Computed values

## (10-10) Pa2Th2O9 surface (space group P-3m1)
r²SCAN results
E_surf: 1.14 J m⁻²

## pyrite-type osmium ditelluride
r2SCAN+rVV10 results
mean atomic volume: 22.1 Å^3/atom
lab value: volume 21.81 Å³/atom (diffraction)